At the PBE+D3(BJ) level, ordered NbS₁.₂₅Se₀.₇₅ [P3m1] (+3% biaxial strain in the (0001) plane) shows a volume of 21 Å^3/atom. Experimentally, ZrS2 (P-3m1) has a highest zone-centre phonon of 335 cm⁻¹ (Raman at room temperature). At the r2SCAN+rVV10 level, zirconium disulfide [P-3m1] (remark: without LO-TO splitting) shows a maximum zone-center phonon frequency (no LO-TO splitting) of 329 1/cm. According to LDA, ordered In₀.₅Ga₀.₅Se₀.₅Te₀.₅ [R3m] (-3% biaxial strain in the (0001) plane, other dimensions held) has an E(ε) − E(0) of 15.97 meV/atom and an average in-plane normal stress (+ tensile, − compressive) of -3.183 GPa. According to PET-OMat-S+D3(BJ) (machine-learned potential), InScAlN3 [P21] has a heat of formation of -1.1 eV atom⁻¹. When Sn (I41/amd) is measured, the volume is 27.05 Å³/atom (diffraction). According to PET-OMAD-S (machine-learned potential), tin [Imma] (remark: doubtful) has a volume of 27 Å^3/atom. According to GGA-PBEsol, TiLaNO₂ [Pmma] has a volume of 12 Å^3/atom. At the GGA-PBEsol level, Sr₄As₂O [I4/mmm] (+1.5% uniaxial strain along [110]) (remark: doubtful) shows an ε(0) of 51. According to r²SCAN, AlBiSc₂O₆ [P-6m2] (at 16 GPa) has a hole conductivity effective mass (directional harmonic mean) of 0.937 m_0. At the GGA-PBE level, GaSc₂N₃ [I4/mmm] shows a computed minimum direct energy gap of 0.484 eV. According to LDA, ordered Ga₀.₅Al₁.₅S₃ [Cm] has a volume of 18 Å^3/atom. At the GGA-PBEsol level, CoIrMn₂Ge₂ [P-6m2] (+1% biaxial strain in the (0001) plane) shows a lattice parameter a of 4.190 angstrom, a unit-cell parameter c of 5.142 angstrom, a ρ_calc of 10.75 g/cm³, an average nearest-neighbour interatomic distance of 2.442 angstrom, a smallest first-neighbour distance of manganese of 2.487 angstrom and a maximum distance from Mn to its first-shell neighbors of 2.759 angstrom. At the PW91 level, Ta₃CaSr₂O₉ [P4/mmm] (remark: doubtful: it includes the strain energy of another functional's geometry) shows a heat of formation of -2.9 eV atom⁻¹. According to r2SCAN+rVV10, ordered PtSe₁.₇₅Te₀.₂₅ [Cm] has a DOS within ~0.4 eV of EF of 0.253 states/eV per atom. In experiments on In0.4Ga0.6N (alloy, P63mc), the band gap is 2.05 eV (film, optical transmission). At the SCAN level, ordered In₀.₄Ga₀.₆N [R3m] (-1% biaxial strain in the (0001) plane) shows a computed minimum direct energy gap of 0.416 eV. At the GFN1-xTB (tight binding) level, MoNbS₄ [P-6m2] (+1.5% uniaxial strain along [11-20], other dimensions held) shows a DOS within ~0.2 eV of EF of 0.755 states/eV per atom, an E(ε) − E(0) of 1.631 meV/atom and a uniaxial stress σ (positive in tension) of 1.870 GPa. At the GGA-PBEsol level, ordered Zr₀.₇₅Hf₀.₂₅O₂ [Amm2] (+1.5% biaxial strain in the (001) plane) shows an E(ε) − E(0) of 8.616 meV/atom and an average in-plane normal stress (+ tensile, − compressive) of 8.429 GPa. In experiments on WO3 (P21/c), the band gap is 2.8 eV (approximate). According to GGA-PBE, alpha-tungsten trioxide [P4/nmm] has a computed VBM–CBM gap of 0.6 eV. At the GGA-PBEsol level, AlLaTe₃ [I-4m2] (remark: doubtful) shows a C11 of 74.61 GPa, a C12 of 42.91 GPa, a C13 of 19.98 GPa, a C33 of 93.97 GPa and a C44 of -2.04 GPa. Measurements on C (diamond, Fd-3m) find a highest zone-centre phonon of 1332.3 cm⁻¹ (Raman). According to LDA, BC8 carbon (remark: without LO-TO splitting) has a maximum zone-center phonon frequency (no LO-TO splitting) of 1354 1/cm. At the rev-vdW-DF2 level, ordered Ta₀.₅Nb₀.₅Se₀.₅S₀.₅Te [P3m1] (at 4 GPa) shows a DOS within ~0.4 eV of EF of 0.795 states/eV per atom. According to r²SCAN, ordered Ba₀.₅Sr₀.₅ZrO₃ [Pmm2] has a computed minimum direct energy gap of 4.093 eV. At the r2SCAN+D3(BJ) level, Zr3TiSnAl3 [Pm] shows a heat of formation of -0.5 eV atom⁻¹. According to GLLB-SC, ordered Sc₀.₇₅In₀.₂₅N [Cmmm] (-1.2% biaxial strain in the (001) plane) has a computed minimum direct energy gap of 2.272 eV. At the PET-OMat-S (machine-learned potential) level, Ni₂PtCo₂Fe₅ [P4mm] shows a heat of formation of 0.0 eV atom⁻¹. According to GFN1-xTB (tight binding), zincblende Sn₀.₅Ge₀.₅ (+3% biaxial strain in the (001) plane, other dimensions held) (remark: without LO-TO splitting) has a maximum zone-center phonon frequency (no LO-TO splitting) of 209 1/cm. According to r²SCAN, ZrTiO4 [P-4m2] (at 10 GPa) (remark: doubtful) has a hole conductivity effective mass (directional harmonic mean) of 1.176 m_0. Experimentally, unstrained YCrO3 (orthorhombic perovskite, Pnma) has an ordered moment of 3 μB (for Cr, neutron diffraction). According to LDA, yttrium chromite [R-3c] (-0.5% biaxial strain in the (0001) plane) has a largest on-site spin moment of 2.457 μB. At the GGA-PBEsol level, ordered CdGa₁.₅Al₁.₅ [P-4m2] shows a ρ_calc of 5.825 g/cm³, an average nearest-neighbour interatomic distance of 2.928 angstrom, a lattice parameter a of 4.141 angstrom, a unit-cell parameter c of 8.560 angstrom and a mean distance d_avg of the 12 nearest atoms from the Cd site of 2.961 angstrom. According to GGA-PBE, MnGeN2 [P3m1] (+2% biaxial strain in the (0001) plane, other dimensions held) (remark: not the ground state) has an average nearest-neighbour interatomic distance of 1.929 angstrom, a smallest first-neighbour distance of nitrogen of 1.902 angstrom and a maximum distance from N to its first-shell neighbors of 2.167 angstrom. According to r²SCAN, SnTiS₄ [Imma] (remark: doubtful: the gap is so narrow that the bands may be crossed or inverted) has a computed minimum direct energy gap of 0.141 eV. Measurements on unstrained BaGeF6 (BaSiF6 type, R-3m) find a = 7.3, c = 7.11 Å. Measurements on unstrained BaGeF6 (R-3m) find a density of 4.56 g/cm³. At the GGA-PBE level, BaGeF6 [R-3m] (+0.8% biaxial strain in the (0001) plane) shows a lattice parameter a of 7.557 angstrom, a unit-cell parameter c of 7.188 angstrom, a ρ_calc of 4.539 g/cm³, an average nearest-neighbour interatomic distance of 1.969 angstrom, a smallest first-neighbour distance of fluorine of 1.837 angstrom and a maximum distance from F to its first-shell neighbors of 1.837 angstrom. At the rVV10 level, ZnSnSe₂ [P-6m2] (remark: doubtful: the gap is so narrow that the bands may be inverted) shows a hole conductivity effective mass (directional harmonic mean) of 0.974 m_0.